DFT results

When Ca3SnO (Pm-3m) at ambient pressure is measured, the volume is 22.59 Å³/atom (diffraction). According to MACE-MPA-0 (machine-learned potential), antiperovskite Ca3SnO (Pm-3m) (at 1 GPa) has a volume of 23 Å³/atom.